Computed values

r2SCAN gives tetragonal Sc4TaCd5 in P4/mmm, no. 123 a bulk modulus B0 of 82 GPa. r2SCAN predicts that orthorhombic Ce2N2Cl5 in Cmmm, no. 65 (pressure: 3 GPa) (remark: doubtful) has a D(E) averaged from about 0.2 eV below to about 0.2 eV above EF of 0.930 states/eV per atom. Experiment gives unstrained Mg2SiO4 (forsterite, Pnma) a band gap of 8.8 eV (298 K, approximate value). HSE06 predicts that β-Mg2SiO4 (biaxial ε∥ = +1.2%, (001) plane) has a computed minimum direct band gap of 6.511 eV. r2SCAN predicts that η-AuSn4 in Ccce, no. 68 has a maximum first-shell bond length around gold of 2.903 Å. Experimentally, CAsF5N2OS2 (P21/c) has a volume of 14.87 Å³/atom (diffraction). r²SCAN+rVV10 predicts that CAsF5N2OS2 in P21/c has an average volume per atom of 13.8 Å3/atom. r2SCAN gives C14H18Br2At2N2 in P-1 (-0.75% uniaxial strain along [100]) an average volume per atom of 13.3 Å3/atom. r²SCAN+D3(BJ) gives trigonal PtSSe in P3m1, no. 156 (pressure: 3 GPa) a unit cell dimension a of 3.637 Å, a cell length c of 19.14 Å, a mass density of 9.273 g/cm³, a mean NN distance of 2.438 Å, a shortest Se–neighbor distance in the first coordination shell of 2.476 Å and a maximum first-shell bond length around selenium of 2.484 Å. WC predicts that tetragonal AgBGeS4 in I-4, no. 82 has a directionally averaged hole effective mass (harmonic mean) of 1.823 m_0. HSE06 gives cubic Sr3SnS in Pm-3m, no. 221 an average volume per atom of 35.8 Å3/atom. PBEsol gives triclinic CdAuF5 in P-1, no. 2 (using the CaAuF5 cell parameters) (remark: doubtful) a conduction-band effective mass of 1.97 m_0. PBEsol predicts that rhombohedral LuAlH6 in R-3m, no. 166 (pressure: 2 GPa) has a computed band gap Eg of 1.78 eV. In experiments on ZrSiO4 (zircon, I41/amd), the static permittivity is 12 (ceramic, approximate value). PBEsol gives orthorhombic ZrSiO4 in Cmmm, no. 65 an εs of 27.9.